DFT results

Compound; Symmetry; System; Method; Remark; Result; measured
hexagonal gadolinium(III) oxide; P3̄m1, no. 164; -; PET-OMat-S (machine-learned potential); -; atomic volume 14.5 A^3/atom; Gd2O3 (Ia-3): volume 15.70 Å³/atom (diffraction)
AlB₆N₇; Fmm2, no. 42; -; GFN1-xTB (tight binding); -; lowest zone-center optical phonon frequency (negative if imaginary) -155.2 1/cm; -
HfGeSi₂O₈; Imm2, no. 44; -; DFT (PBEsol); -; longest Si–X distance (X = first-shell neighbor) 2.001 Å; -
TiTaO₄ (titanium tantalum oxide); Pnc2, no. 30; at the lattice parameters of ScTaO₄; DFT (PBE); -; "D(E) averaged from about 0.4 eV below to about 0.4 eV above EF 0.481 states/eV per atom; spin polarization around the Fermi energy 74.88 %; largest single-site spin moment (m_max) 0.727 Bohr magnetons"; -
TiGe; F-43m; on the lattice of SnGe; PET-OMat-S (machine-learned potential); -; bulk modulus B0 25 GPa; -
HfNb₂TiSi₄ (hafnium niobium titanium silicide); Pmmm, no. 47; P = 10 GPa; DFT (LDA); -; D(E) averaged from about 0.2 eV below to about 0.2 eV above EF 0.480 states/eV per atom; -
SbB₂N₃; P6̄m2, no. 187; -; DFT (LDA); -; computed electronic band gap 0.00 eV; -
LaMnPb2; I4/mmm; -; PW91; not the ground state; "D(E) averaged from about 0.2 eV below to about 0.2 eV above EF 0.804 states/eV per atom; spin polarization around the Fermi energy -19.23 %; largest single-site spin moment (m_max) 3.840 Bohr magnetons"; -
1T-platinum ditelluride; -; biaxial ε∥ = -1%, (101̄0) plane; DFT (LDA); doubtful; average electron speed at the Fermi level 5.467 10⁵ m/s; -
BaMnAu2; P4/mmm; -0.5% biaxial strain in the (110) plane; DFT (PBEsol); -; atomic volume 21.9 A^3/atom; -
GeSiO₄; F4̄3m, no. 216; -; MACE-MPA-0+D3(BJ) (machine-learned potential); -; "speed of sound (longitudinal, polycrystalline) 8.825 km/s; polycrystalline shear wave velocity 4.189 km/s; Debye temperature from elastic constants 525.3 K"; -
Ge₂ZrTiO₆; Pmm2, no. 25; -; SevenNet-0 (machine-learned potential); -; atomic volume 13.6 A^3/atom; -
ZnIn₂GeO₆; I4/m, no. 87; -; HSE06@PBE; doubtful: the gap is so narrow that the bands may be crossed or inverted; computed lowest direct bandgap 0.231 eV; -
rock salt zirconium mononitride; -; -; optB88-vdW; -; enthalpy of formation -2.19 eV/atom; formation enthalpy -365.3 kJ/mol (298.15 K)
In₂SeS; P6̄m2, no. 187; -; PBE+D3(BJ); without LO-TO splitting; ω_max(Γ) 275 1/cm; -
cubic perovskite PbSnO3; Pm-3m; -; PW91; -; atomic volume 14.3 A^3/atom; PbSnO3 (Fd-3m): volume 15.39 Å³/atom (diffraction)
Mg₂Mn₃AlTe₈ (magnesium manganese aluminum telluride); R3̄m, no. 166; -; SevenNet-0 (machine-learned potential); -; "Hill-averaged shear modulus GH 4.55 GPa; Young's modulus (Voigt–Reuss–Hill average) 13.08 GPa; elastic modulus C11 43.92 GPa; elastic modulus C12 32.08 GPa; elastic modulus C13 27.84 GPa; elastic modulus C33 49.74 GPa"; -
Ru-Co-Cu compound Ru₃Co₂Cu; Pm, no. 6; uniaxially strained by -1% along [010]; DFT (PBE); -; "a-axis length 4.497 Å; b 2.607 Å; unit-cell edge length c 6.438 Å; mass per unit volume 10.66 g/cm³; average nearest-neighbor distance 2.525 Å; shortest Co–neighbor distance in the first coordination shell 2.489 Å"; -
ZrSiC₂; R3m, no. 160; -; BLYP; -; enthalpy of formation -0.13 eV/atom; -
YAlGe (yttrium aluminum germanide); Cmcm, no. 63; -; DFT (PBE); -; atomic volume 20.5 A^3/atom; volume 20.31 Å³/atom (diffraction)
Na3FeO4; Pmn21; +1.6% biaxial strain in the (001) plane, other dimensions held; DFT (LDA); -; total magnetic moment per atom 0.38 μB per atom; -
cubic perovskite BaRuO3; Pm-3m; -; DFT (PBE); -; "mass per unit volume 7.189 g/cm³; average nearest-neighbor distance 2.190 Å; a-axis length 4.044 Å; ⟨d⟩ from the Ba site to its 12 NNs 2.860 Å"; a = 4.006 Å (powder X-ray diffraction)
TaSnS₂ (tantalum tin sulfide); P6₃/mmc, no. 194; biaxial ε∥ = +1%, (0001) plane; DFT (r2SCAN); -; atomic volume 21.3 A^3/atom; unstrained TaSnS2 (P63/mmc): volume 20.49 Å³/atom (diffraction)
defect chalcopyrite zinc gallium sulfide; I4̄, no. 82; -; PET-OMAD-S+D3(BJ) (machine-learned potential); -; atomic volume 19.6 A^3/atom; -